When CaZn2As2 in P-3m1 is calculated with PBE, the formation energy is -0.65 eV/atom. When β-indium(II) selenide is calculated with PBE+D3(BJ), the formation energy is -0.48 eV/atom. In experiments on InSe (R3m), the formation enthalpy is -118 kJ/mol (at 298 K). When trigonal Cd5HgS3Te3 in P3m1 is calculated with PET-OMat-S (machine-learned potential), the formation energy is -0.43 eV/atom. We ran r2SCAN+D4 on monoclinic rubidium dihydrogen orthophosphate (RbH2PO4) in P2_1/m and found that its formation energy is -1.97 eV/atom. In experiments on RbH2PO4 (I-42d), the formation enthalpy is -1569.7 kJ/mol (298 K). When PbSbAsO6 in P-31c is calculated with LDA (remark: doubtful: it includes the strain energy of another functional's geometry), the formation energy is -1.70 eV/atom. When orthorhombic dicobalt arsenide (Co2As) in Pnma is calculated with PET-OMat-S (machine-learned potential), the formation energy is -0.13 eV/atom. Measurements on Co2As (phase not stated) find a formation enthalpy of -13.5 kcal/mol, or -0.195 eV/atom (298 K). When orthorhombic BaSr3BiSb in Imm2 is calculated with SevenNet-0 (machine-learned potential), the formation energy is -0.83 eV/atom. We ran PBE on monoclinic RuNiSi2 in P2_1 (remark: doubtful: it includes the strain energy of another functional's geometry) and found that its formation energy is -0.59 eV/atom. We ran PBE+D3(BJ) on Ga3Al3P4Sb2 in Pmm2 (remark: doubtful: it includes the strain energy of another functional's geometry) and found that its formation energy is -0.32 eV/atom. We ran AM05 on Ba2PtH6 in Cmce and found that its formation energy is -0.66 eV/atom. When InGa2Al2As5 in R3m is calculated with MACE-MPA-0 (machine-learned potential), the formation energy is -0.36 eV/atom. We ran PBE on Si3CGe2 in I-4m2 (remark: doubtful: it includes the strain energy of another functional's geometry) and found that its formation energy is 0.31 eV/atom. We ran PET-OMat-S+D3(BJ) (machine-learned potential) on orthorhombic ordered InAs0.5Sb0.5 in Pmn2_1 and found that its formation energy is -0.09 eV/atom. When a 2D form of monoclinic ordered Sn0.5Ge0.5SSe in Pm (1-layer-thick film) is calculated with r2SCAN+rVV10 (remark: doubtful: it includes the strain energy of another functional's geometry), the formation energy is -0.29 eV/atom. We ran PBEsol on clinopyroxene magnesium metagermanate in C2/c and found that its formation energy is -2.25 eV/atom. When MgGeO3 (phase not stated) is measured, the formation enthalpy is -2.5046 eV/atom (298 K). We ran PBEsol on AgAsO3 in R-3c and found that its formation energy is -0.63 eV/atom. We ran PBEsol on vacancy-ordered double perovskite cesium hexabromostannate(IV) and found that its formation energy is -1.41 eV/atom. We ran LDA on tetragonal SnPb3Se2Te2 in I4/mmm and found that its formation energy is -0.39 eV/atom. We ran PBEsol on a 2D form of ordered Sn0.5Ge0.5Se0.25S1.75 and found that its formation energy is -0.31 eV/atom. When cubic indium pyrosilicate (In2Si2O7) in Fd-3m is calculated with PBE, the formation energy is -2.09 eV/atom. We ran rev-vdW-DF2 on a 2D form of rhombohedral GeSb2SeTe3 in R3m (1-layer-thick film) and found that its formation energy is -0.09 eV/atom. When LiH2OBr in Cmcm is calculated with PBE+D3, the formation energy is -1.37 eV/atom. In experiments on LiH2OBr (Cmcm), the formation enthalpy is -662.4 kJ/mol (powder, 298.15 K, National Bureau of Standards evaluation of thermochemical measurements). When hexagonal Mo3InSe3 in P6_3/m is calculated with PW91 (remark: doubtful: it includes the strain energy of another functional's geometry), the formation energy is -0.43 eV/atom. When monoclinic ordered Mg0.5Cd0.5ZnSnO4 in C2/m is calculated with LDA, the formation energy is -1.88 eV/atom.